Computed values

* β-SbO2 (C2/c), (001) surface, 9.2 Å film: PBE+rVV10L work function φ 5.31 eV
* tetragonal TiNbO<sub>4</sub> (I-4m2): DFT (LDA) net magnetic moment μ 0.03 Bohr magnetons per atom
* monoclinic TiGeSi (C2/c), (010) facet, t<sub>film</sub> = 4.2 Å: DFT (LDA) work function φ 4.79 eV
* L12 Ni<sub>3</sub>Si, (111) facet, t<sub>film</sub> = 6.0 Å: DFT-PBEsol mean NN distance 2.424 Å, distance between the top and bottom atomic planes of the slab 3.947 Å, minimum interatomic distance 2.421 Å
* trigonal InGaN<sub>2</sub> (P3m1), neutral indium vacancy (site 1 of 3), simulation box of 36 atoms: DFT-PBEsol (remark: doubtful: the moment doesn't fit the electron count, so bands are partly filled on this k-mesh) net spin magnetisation per cell 2.897 μ_B, maximum spin magnetic moment on a single atom 0.471 μ_B
* HfTiSi2 (R-3m): DFT-r2SCAN calculated bandgap energy 0.00 eV
* rock-salt PbTe, (001) facet, t<sub>film</sub> = 9.6 Å: DFT-PBEsol E<sub>surf</sub> 0.27 J/m²
* rhombohedral Al<sub>2</sub>CS (R3m), (11-20) facet, t<sub>film</sub> = 8.5 Å: DFT-PBE (remark: doubtful: it includes the strain energy of another functional's geometry) E<sub>surf</sub> 1.03 J/m²
* HfSSe (R3m), sheet, 3 layers: PBE+D3(BJ) (remark: doubtful) ionization energy 6.35 eV
* AlInO3 (R3c): SevenNet-l3i5 (machine-learned potential) transverse acoustic velocity v<sub>T</sub> in polycrystalline form 3.924 km s⁻¹, elastic Debye temperature θ<sub>D</sub> 592.5 K
* orthorhombic NiSi (Pmmn), (001) facet, t<sub>film</sub> = 18.7 Å: DFT-PBE (remark: doubtful: it includes the strain energy of another functional's geometry) E<sub>surf</sub> 1.81 J/m²
* monoclinic Co<sub>2</sub>Al<sub>3</sub> (C2/m), (100) facet, t<sub>film</sub> = 7.4 Å: DFT-PBEsol (remark: doubtful: the cells may differ in a second way, such as a distortion that only some of them made, so their differences needn't come from the stated change) mean NN distance 2.390 Å, distance between the top and bottom atomic planes of the slab 5.524 Å, minimum interatomic distance 2.356 Å
* rock-salt NiO, (001) facet, t<sub>film</sub> = 4.1 Å: DFT-PBE (remark: not the ground state) calculated bandgap energy 0.00 eV; vs measured: bulk NiO (rocksalt (cubic), Fm-3m): band gap = 4.3 eV
* ZrSiO4 (F-43m), Ga substituting for Si, 1 in 4: DFT-PBEsol net spin magnetisation per cell 1 μ_B, maximum spin magnetic moment on a single atom 0.090 μ_B
* trigonal Zn<sub>4</sub>S<sub>3</sub>Se (P3m1): DFT-HSE06 calculated bandgap energy 2.82 eV
* hexagonal Pd<sub>3</sub>Zn (P6<sub>3</sub>/mmc): DFT-PBE DOS within ~0.2 eV of E<sub>F</sub> 1.068 states/eV per atom
* tetragonal Ta<sub>4</sub>Zn<sub>5</sub> (I4/mmm), zinc-site silver (12-fold site), Ag doping level: 20%: DFT-PBE DOS within ~0.4 eV of E<sub>F</sub> 0.528 states/eV per atom
* cubic K<sub>2</sub>AgSbCl<sub>6</sub> (Fm-3m): DFT-PBE E<sub>f</sub> -1.24 eV atom⁻¹
* monoclinic GeSi<sub>9</sub> (Cm), silicon-site boron (site 1 of 5), 1 of 27 replaced: DFT-PBEsol lattice parameter a 6.590 Å, b 19.12 Å, lattice parameter c 3.811 Å, mean distance between the dopant and its 4 nearest neighbours 2.058 Å, relative change in mean atomic volume -3.152 %
* tiemannite (HgSe), (110) facet, t<sub>film</sub> = 11.1 Å: PBE+D3(BJ) (remark: doubtful: it includes the strain energy of another functional's geometry) E<sub>surf</sub> 0.31 J/m²
* hexagonal Ru<sub>3</sub>Ni (P-6m2), nickel-site manganese, biaxial ε<sub>∥</sub> = +1% on (0001), doping level 1/9: AM05 DOS within ~0.4 eV of E<sub>F</sub> 1.067 states/eV per atom, spin polarisation of the electronic states near the Fermi level -1.52 %, net spin magnetisation per cell 3.44 μ_B, maximum spin magnetic moment on a single atom 2.798 μ_B
* O3-type NaCrS<sub>2</sub>, (11-20) facet, t<sub>film</sub> = 7.1 Å: PET-OMat-S (machine-learned potential) E<sub>surf</sub> 0.72 J/m²
* orthorhombic AgBiOCl<sub>2</sub> (Cmcm), two-dimensional crystal, layer count 1: DFT (LDA) cleavage energy 1.20 J/m²
* tetragonal BaPd<sub>2</sub>Bi<sub>2</sub> (P4/mmm): rVV10 DOS within ~0.4 eV of E<sub>F</sub> 0.589 states/eV per atom
* Mg5In (P-62m), (10-10) surface, 9.6 Å film: DFT-PBE (remark: doubtful) DOS within ~0.2 eV of E<sub>F</sub> 0.452 states/eV per atom
* tetragonal CrN (I4/mmm), nitrogen-site sulfur, 1 of 16 replaced: DFT-PBE DOS within ~0.4 eV of E<sub>F</sub> 0.479 states/eV per atom, spin polarisation of the electronic states near the Fermi level -4.13 %, net spin magnetisation per cell 3.058 μ_B, maximum spin magnetic moment on a single atom 2.119 μ_B
* monoclinic PtPdTe<sub>4</sub> (P2<sub>1</sub>/c), (010) facet, t<sub>film</sub> = 13.5 Å: DFT-PBEsol calculated bandgap energy 0.00 eV
* cubic CdF<sub>2</sub>, (111) facet, t<sub>film</sub> = 15.9 Å: HSE06@PBE conduction band minimum below the vacuum level 4.97 eV; vs measured: CdF2 (fluorite, Fm-3m): electron affinity = 4 eV (single crystal, photoemission yield)
* NiAs-type CrSb (P6<sub>3</sub>/mmc), (10-10) facet, t<sub>film</sub> = 3.4 Å: WC net magnetic moment μ 1.58 Bohr magnetons per atom
* hexagonal HfZrN<sub>2</sub> (P-6m2), (11-20) facet, t<sub>film</sub> = 9.5 Å: DFT-PBEsol work function φ 3.78 eV
* TiMoN2 (P-3m1): DFT-PBE DOS within ~0.4 eV of E<sub>F</sub> 0.343 states/eV per atom
* rhombohedral Ta<sub>2</sub>C (R-3m), (11-20) facet, t<sub>film</sub> = 4.6 Å: DFT-PBEsol DOS within ~0.2 eV of E<sub>F</sub> 0.774 states/eV per atom